First-principles data

α-MoB2 by rVV10 (remark: doubtful: it includes the strain energy of another functional's geometry) => E_f -0.2 eV/atom [observed: formation enthalpy -96.2 kJ/mol (hexagonal, 298 K)]
nickel tin antimonide Ni6SnSb in P-6m2, no. 187, (1+1) SL by DFT (PBEsol) => E_f -0.2 eV/atom
Hf2Sn in I4/mcm by MS-B86bl (remark: doubtful: it includes the strain energy of another functional's geometry) => E_f -0.3 eV/atom
calcium iridium platinum silicide CaIrPtSi2 in P4/nmm, no. 129 by SevenNet-0 (machine-learned potential) => E_f -1.0 eV/atom
hafnium iron selenide Hf6FeSe2 in P-62m, no. 189 by r2SCAN+rVV10 => E_f -0.6 eV/atom
LaAsTe in Pnma, no. 62 by MS-PBEl => E_f -1.3 eV/atom
NiSi2 in Fm-3m by r2SCAN meta-GGA => E_f -0.4 eV/atom [observed: formation enthalpy -87.7 kJ/mol]
magnesium silicide Mg2Si in Fm-3m, no. 225 by r2SCAN meta-GGA => E_f -0.2 eV/atom [observed: formation enthalpy -67 kJ/mol, or -0.23 eV/atom]
hexagonal beta-CuCNS by HSE06 hybrid DFT => E_f 0.1 eV/atom
RbCN in R3m, no. 160 by WC => E_f -0.2 eV/atom [observed: RbCN (Fm-3m): formation enthalpy -117 kJ/mol (298.15 K)]
Cr2Ru3Rh3Zn4 in Pmmm, 1 + 1 superlattice by SCAN+rVV10 (remark: doubtful: it includes the strain energy of another functional's geometry) => E_f -0.1 eV/atom
Pd-Pt-In-Ga compound PdPtIn3Ga in Pma2, no. 28, (2+2) SL by DFT (PBEsol) => E_f -0.4 eV/atom
Ti-Cu-Ag compound Ti2Cu3Ag3 in P21/m, no. 11, (2+2) SL by DFT (PBEsol) => E_f 0.0 eV/atom
gamma′-Cu3Al by SevenNet-l3i5 (machine-learned potential) => E_f -0.2 eV/atom [observed: Cu3Al (phase not stated): formation enthalpy -16.8 kcal/mol, or -0.182 eV/atom (298 K)]
strontium nickel ruthenium silicide SrNiRuSi2 in I-4m2, no. 119 by SevenNet-0 (machine-learned potential) => E_f -0.7 eV/atom
titanium tantalum vanadium germanide TiTaV2Ge2 in P4mm, no. 99 by RPA@r2SCAN => E_f -0.5 eV/atom
Heusler TiFe2Al by RPA@PBEsol (remark: doubtful: it includes the strain energy of another functional's geometry) => E_f -0.4 eV/atom
molybdenum ruthenium platinum silicide Mo2RuPtSi2 in P21/c, no. 14, (2+2) SL by r2SCAN meta-GGA => E_f -0.5 eV/atom
aluminum telluride AlTe in Fm-3m, no. 225 by r2SCAN meta-GGA => E_f -0.2 eV/atom
Hg-Sr-Bi compound Hg4SrBi2 in R-3m, no. 166 by r2SCAN meta-GGA => E_f -0.2 eV/atom
Ba-Pt-Pd-Au compound Ba3PtPd4Au4 in P2, no. 3, (2+2) SL by PET-OMat-S (machine-learned potential) => E_f -0.6 eV/atom
Y-Zr-Ni-Al compound YZrNi2Al in Imm2, no. 44 by r2SCAN meta-GGA => E_f -0.5 eV/atom
Ta-Nb-V compound Ta2Nb5V5 in P2/c, no. 13, (2+2) SL by PET-OMat-S (machine-learned potential) => E_f 0.0 eV/atom
palladium zinc oxide PdZnO2 in R-3m, no. 166 by RPA@r2SCAN => E_f -0.8 eV/atom